Simulation summary

Compound  Space group  System  Method  Remark  Result  measured
SrGa₂As₂  P6₃/mmc, hexagonal  -  PBEsol  -  polycrystalline shear modulus in the Voigt-Reuss-Hill approximation 39.22 GPa; VRH-averaged elastic modulus E 95.74 GPa; C11 110.8 GPa; C12 32.44 GPa; C13 31.19 GPa; C33 103.1 GPa  -
BeZnSi2P4  Ama2  -  r2SCAN  -  total energy with respect to the I4̄-ordered phase 70.91 meV per atom  -
LuCrO₄  I4₁/amd, tetragonal  no spin  r2SCAN  -  volume per atom 12.7 A^3/atom  LuCrO4 (I41/amd): volume 12.71 Å³/atom (diffraction)
Cd₅Cu  Cmmm, orthorhombic  -  SevenNet-0 (machine-learned potential)  -  volume per atom 20.1 A^3/atom  -
W₂Si₃Ge  Amm2, orthorhombic  -2.4% uniaxial strain along [100]  r2SCAN  -  average DOS within approximately ±0.2 eV of the Fermi level 0.087 states/eV per atom; strain energy 12.18 meV per atom; uniaxial stress (tension positive) -11.77 GPa  -
PtRhNiAl₃  P4mm, tetragonal  -  PET-OMAD-S (machine-learned potential)  -  volume per atom 13.1 A^3/atom  -
C₂H₃N  Cmc2₁, orthorhombic  at 3 GPa  r2SCANh  -  computed E_gap 7.27 eV  -
Mg3Y4Ga  P4/mmm  -  PET-OMAD-S (machine-learned potential)  -  heat of formation -0.24 eV per atom  -
V4CrNi3  P4/mmm  -  PET-OMat-S (machine-learned potential)  without LO-TO splitting  maximum zone-center phonon frequency (no LO-TO splitting) 299 cm⁻¹  -
SrCa2PbTe4  P2/m  -  PBEsol  -  heat of formation -1.34 eV per atom  -
YCu₂O₄  I4₁/a, tetragonal  +3% biaxial strain in the (001) plane  r2SCAN  -  cell length a 5.807 Å; c 9.404 Å; calculated density 5.864 g cm⁻³; mean nearest-neighbour distance 1.967 Å; shortest bond length from Cu to its first coordination sphere 1.898 Å; longest Cu bond length in the first coordination shell 1.900 Å  -
Mo₃Cd  Pm3̄n, cubic  -  HSE06  -  volume per atom 16.1 A^3/atom  -
In₆WO₁₂  R3̄, rhombohedral  -  TPSS  -  CBM effective mass 0.24 m0  -
3R-AgGaO₂  -  +2.25% biaxial strain in the (0001) plane  TPSSh  -  computed minimum direct energy gap 2.769 eV; strain energy 10.38 meV per atom; mean in-plane stress σ∥ (positive = tensile) 6.238 GPa  unstrained AgGaO2 (Pna21): band gap 2.19 eV (powder)
Hf4PtPd  P4/mmm  +1.5% biaxial strain in the (001) plane  MACE-MPA-0 (machine-learned potential)  -  strain energy 4.373 meV per atom; mean in-plane stress σ∥ (positive = tensile) 2.482 GPa  -
W₄SiC  P4/mcc, tetragonal  -  r2SCAN-L  doubtful: it includes the strain energy of another functional's geometry  heat of formation 0.17 eV per atom  -